SCAN run on w-InN finished: volume = 15.5 A^3/atom [observed: volume 15.39 Å³/atom (diffraction)]
rVV10 run on Bi2Fe4O9 (space group Pbam) (remark: in its own antiferromagnetic order) finished: net magnetization = 0.00 Bohr magnetons per atom
r2SCAN0 run on HgIn2S4 (space group Fd-3m) finished: calculated E_gap = 2.47 eV [observed: band gap 2.0 eV (spinel)]
HSE06 hybrid DFT run on K3Ta2AsSe11 (space group Cc), on the r2SCAN+rVV10 structure finished: calculated E_gap = 1.97 eV
DD-RSH-CAM with spin-orbit coupling run on KSb (space group P2_1/c), on the r2SCAN+rVV10 structure finished: calculated E_gap = 1.44 eV [observed: band gap 0.9 eV]
rVV10 run on eulytine (Bi4Si3O12) finished: elastic tensor component C33 = 146 GPa, elastic tensor component C44 = 48.1 GPa, elastic tensor component C66 = 48.1 GPa
RPBE run on scheelite-type BaMoO4 (space group I41/a) finished: ΔH_f = -2.48 eV per atom [observed: formation enthalpy -1507.5 kJ/mol (298 K)]
GGA-PBE run on CaWO4 (space group I41/a) finished: static k value = 11.4 [observed: static permittivity 10 (ceramic, microwave frequency)]
revPBE run on CoP (space group Pnma) finished: B_0 = 187 GPa
HSEsol run on HoB2 (space group P6/mmm) finished: volume = 11.6 A^3/atom [observed: volume 11.85 Å³/atom (diffraction)]
optB88-vdW run on LiNiPO4 (space group Pnma) finished: volume = 9.9 A^3/atom [observed: volume 9.81 Å³/atom (diffraction)]
revTPSS run on LaPt (space group Cmcm) finished: volume = 24.7 A^3/atom
GGA-PBE run on HfRh3 (space group Pm-3m) finished: ΔH_f = -0.72 eV per atom
revPBE run on NH4Cl (space group P-43m) finished: ΔH_f = -0.50 eV per atom [observed: NH4Cl (α, cubic): formation enthalpy -315 kJ/mol (298 K)]
HSE06+D3 run on LiYbW2O8 (space group P2/c) (remark: in its own antiferromagnetic order) finished: net magnetization = 0.00 Bohr magnetons per atom
vdW-DF3-opt2 run on blue vitriol (CuSO4·5H2O) finished: volume = 8.5 A^3/atom [observed: volume 8.54 Å³/atom (100 K, diffraction)]